{"formula": "CsCl-type NH4Cl", "sg": "P-43m, No. 215", "xc": "DD-r2SCANH", "DD-r²SCANH Eg(min. direct) − Eg(fundamental) [eV]": 0.00}
{"formula": "GdFe2H6", "sg": "F-43m", "xc": "hybrid DFT (HSE06)", "cell volume per atom [Å³ per atom]": 8.1}
{"formula": "Mg2PtGa", "sg": "Fm-3m", "xc": "DFT (r2SCAN)", "formation energy [eV atom⁻¹]": -0.52}
{"formula": "RbYCdSe3", "sg": "Cmcm, No. 63", "xc": "hybrid DFT (HSE06)", "calculated Eg (direct) [eV]": 3.00}
{"formula": "Sc5N4S", "sg": "R-3m, No. 166", "xc": "DFT (PBEsol)", "ρ(300 K) [μΩ cm]": 25.1}
{"formula": "K5Li4Au", "sg": "P-3m1, No. 164", "xc": "DFT (r2SCAN)", "cell volume per atom [Å³ per atom]": 43.5}
{"formula": "TmAg2SbS4", "sg": "C2, No. 5", "xc": "r2SCAN+rVV10", "cell volume per atom [Å³ per atom]": 21.7}
{"formula": "Ga3AsS3", "sg": "Pc, No. 7", "xc": "DFT (r2SCAN)", "minimum energy separation to the next conduction band for states near the CBM [eV]": 0.51, "minimum splitting between the top two valence bands near the VBM [eV]": 0.14, "mean effective mass m* of the heavier charge carrier [m₀]": 1.28}
{"formula": "LiHg4", "sg": "Im-3m, No. 229", "xc": "DFT (r2SCAN)", "net spin moment [μ_B/atom]": 0.00}
{"formula": "InTe", "sg": "P6_3/mmc, No. 194", "xc": "r2SCAN+rVV10", "electron density-of-states effective mass [m₀]": 0.62, "lightest principal electron mass [m₀]": 0.25, "heaviest principal electron mass [m₀]": 0.30, "energy separation to the next conduction band at the CBM [eV]": 0.59, "hole density-of-states effective mass [m₀]": 0.48, "hole effective mass in the lightest direction [m₀]": 0.10, "experimental value": "InTe (tetragonal, I4/mcm): electron mass = 0.09 m_e, hole mass = 0.26 m_e"}
{"formula": "LiB2CN", "sg": "Pmma, No. 51", "xc": "r2SCAN+rVV10", "cell volume per atom [Å³ per atom]": 8.5}
{"formula": "MnGe3Te4", "sg": "P3m1, No. 156", "xc": "hybrid DFT (HSE06)", "calculated Eg (direct) [eV]": 0.58}
{"formula": "RbBe2F5", "sg": "C2", "xc": "DFT (r2SCAN)", "maximum electromechanical coupling coefficient k_t² [%]": 1.0, "maximum longitudinal piezoelectric stress coefficient [C/m²]": 0.15, "max. clamped-film piezoelectric constant e31,f [C/m²]": 0.06, "largest ratio of the squared effective piezoelectric coefficient e31,f to the absolute permittivity [GPa]": 0.1, "minimum principal piezoelectric strain coefficient for a field along the polar axis [pC/N]": -0.1, "max. thickness-shear k² [%]": 1.0}
{"formula": "Cs4CdC16", "sg": "P-3m1, No. 164", "case": "wavelength: 633, thickness: 10", "xc": "DFT (PBEsol)", "a*": 39, "yellowness (b*)": 15, "CIE 1976 a,b chroma": 42, "flat-surface solar absorptance [%]": 56, "luminous transmittance in daylight (10 nm film) [%]": 90, "width of the photon-energy interval showing hyperbolic behaviour [eV]": 0.00}
{"formula": "Tb2CdTl3", "sg": "P3m1, No. 156", "xc": "DFT (PBEsol)", "cell volume per atom [Å³ per atom]": 25.3}
{"formula": "MgPt2Ga", "sg": "P4/mmm, No. 123", "xc": "r2SCAN, for the best-conducting or the mean polarisation", "lowest plasmon energy for the most conductive or the average polarisation [eV]": 18.01}
{"formula": "ZrP2O6F2", "sg": "P-3m1, No. 164", "xc": "r2SCAN, of the electrons alone, at long wavelengths", "birefringence": 0.143, "refractive index": 1.648}
{"formula": "ReAlSi", "sg": "Cm, No. 8", "xc": "r2SCAN+rVV10", "density [g cm⁻³]": 9.98, "cohesive energy of the solid [eV atom⁻¹]": 5.95}
{"formula": "Ba2IrGa", "sg": "Amm2, No. 38", "xc": "DFT (r2SCAN)", "density [g cm⁻³]": 6.89, "formation energy ΔEcp relative to the most competing phases [meV/atom]": 64, "cohesive energy of the solid [eV atom⁻¹]": 3.91, "DOS at EF [per eV per atom]": 0.44}
{"formula": "BiTe", "sg": "P-3m1", "xc": "DFT (PBEsol)", "net spin moment [μ_B/atom]": 0.00}
{"formula": "La2CI2", "sg": "R-3m", "xc": "r2SCAN+D4", "cell volume per atom [Å³ per atom]": 32.0}
{"formula": "Rb(AsF3)(BF4)", "sg": "P1, No. 1", "xc": "DFT (r2SCAN)", "formation energy [eV atom⁻¹]": -2.84}
{"formula": "NbCl5", "sg": "C2/m", "xc": "r2SCAN+rVV10", "cell volume per atom [Å³ per atom]": 26.2, "experimental value": "NbCl5 (P21/c): volume = 26.72 Å³/atom (diffraction)"}
{"formula": "KRhSeS", "sg": "P3m1, No. 156", "case": "temperature: 300", "xc": "DFT (PBEsol)", "largest eigenvalue of the κl tensor at 300 K (Peierls–Boltzmann equation, DFT-PBEsol) [W/mK]": 11.49, "PBEsol Boltzmann-transport lattice thermal conductivity κl along the lowest-κ direction at 300 K [W/mK]": 2.49, "PBEsol-BTE phonon thermal conductivity anisotropy factor (maximum/minimum) at T = 300 K": 4.62, "PBEsol-BTE mean phonon thermal conductivity at 300 K neglecting phonon-isotope scattering [W/mK]": 8.66, "mean relative phonon linewidth at 300 K (BTE, PBEsol) [%]": 0.9, "mean free path at which the normalised cumulative κph reaches 0.5 at 300 K in PBEsol BTE calculations [nm]": 33.6}